First-principles data

rhombohedral zinc germanate / HSE06 / theoretical band gap 4.0 eV [lab value: band gap = 4.4 eV (powder, diffuse reflectance)]